How well do first-principles methods describe C15 ScIr2 (Fd-3m)?

Formation energy. Calculations give -0.825 eV/atom with PET-MAD (a learned potential that was trained on r2SCAN), at its own relaxed structure and not DFT's, -0.743 eV/atom with PBE, -0.792 eV/atom with optB88-vdW, -0.783 eV/atom with r2SCAN+rVV10, -0.83 eV/atom with HSE06, -0.743 eV/atom with rev-vdW-DF2, -0.811 eV/atom with r2SCAN, -0.808 eV/atom with PET-OMATPES (a learned potential that was trained on r2SCAN), at its own relaxed structure and not DFT's, -0.743 eV/atom with MACE-MPA-0 (a learned potential that was trained on PBE), at its own relaxed structure and not DFT's, -0.742 eV/atom with LDA, -0.72 eV/atom with the RPA on formation and cohesion (on r2SCAN's orbitals), -0.928 eV/atom with B3LYP, -0.818 eV/atom with PBE0 and -0.727 eV/atom with PBEsol. In the lab it is -198.9 kJ/mol, or -0.6872 eV/atom (formation enthalpy, powder, direct synthesis calorimetry) and -199 kJ/mol, or -0.687 eV per atom (formation enthalpy, by direct synthesis calorimetry).

Volume. Calculations give 16.45 Å³/atom with vdW-DF-cx, 16.22 Å³/atom with SCAN, 16.93 Å³/atom with PET-OMat-S (machine-learned potential), 16.88 Å³/atom with optB88-vdW, 17.18 Å³/atom with RPBE, 16.6 Å³/atom with r2SCAN, 16.48 Å³/atom with PBE0, 16.37 Å³/atom with PBEsol, 16.04 Å³/atom with LDA, 16.14 Å³/atom with mBEEF, 16.9 Å³/atom with PBE, 17.08 Å³/atom with B3LYP, 17.35 Å³/atom with rVV10 and 17.1 Å³/atom with revPBE. Experiment gives 16.53 Å³/atom (diffraction).

Band gap. Calculations give 0.00 eV with PBEsol+D3(BJ), 0.00 eV with PBE+rVV10L, 0.00 eV with PBE, 0.00 eV with PW91, 0.00 eV with WC, 0.00 eV with r2SCAN, 0.00 eV with mBEEF, 0.00 eV with PBEsol, 0.00 eV with r2SCAN+SOC, 0.00 eV with HSE06, 0.00 eV with revPBE and 0.00 eV with vdW-DF-C09. In the lab it is 0 eV (C15, a metal, no gap).

Lattice constant a. Calculations give 7.467 Å with rVV10, 7.341 Å with PBE0, 7.403 Å with PBE, 7.317 Å with r2SCAN0, 7.359 Å with r2SCAN, 7.338 Å with r2SCAN+rVV10, 7.324 Å with PBEsol, 7.339 Å with HSE06, 7.302 Å with SCAN, 7.443 Å with RPBE, 7.275 Å with LDA, 7.326 Å with MS2, 7.4 Å with optB88-vdW and 7.336 Å with PBE+D3. Experiment gives 7.347 Å (C15), 7.346 Å (C15 Cu2Mg type) and 7.348 Å (C15).